r2SCAN predicts that Mg4Sb2O9 [P-3c1] has an energy of formation of -2.38 eV/atom. r2SCAN predicts that L12 Pt₃Sn [Pm-3m, #221] has an energy of formation of -0.39 eV/atom. Measurements on it find a formation enthalpy of -200 kJ/mol (give or take 0.022, at 298 K, by direct calorimetry). PBE gives Ca5TlGe2 [I4/mcm] an energy of formation of -0.55 eV/atom. r2SCAN predicts that Li₂Mg₄S₅ [P-3m1, #164] has an energy of formation of -1.61 eV/atom. r2SCAN gives TlGaSe [P-3m1, #164] an energy of formation of -0.42 eV/atom. r²SCAN+rVV10 predicts that RbIn₄ [I4/mmm, #139] has an energy of formation of -0.24 eV/atom. PBEsol gives SrMg2Zn2 [I4/mmm] an energy of formation of -0.16 eV/atom. r²SCAN+rVV10 predicts that NaW₃O₉ [Cmmm, #65] has an energy of formation of -2.35 eV/atom.